hybrid DFT (HSE06) predicts that CrO2 [Pnma] has a calculated energy gap of 0.75 eV.
As measured, Zn2V2O7 (C2/m) has a volume of 12.71 Å³/atom (diffraction). DFT (r2SCAN) gives alpha-Zn2V2O7 [C2/c] a volume per atom of 13.2 Å^3/atom.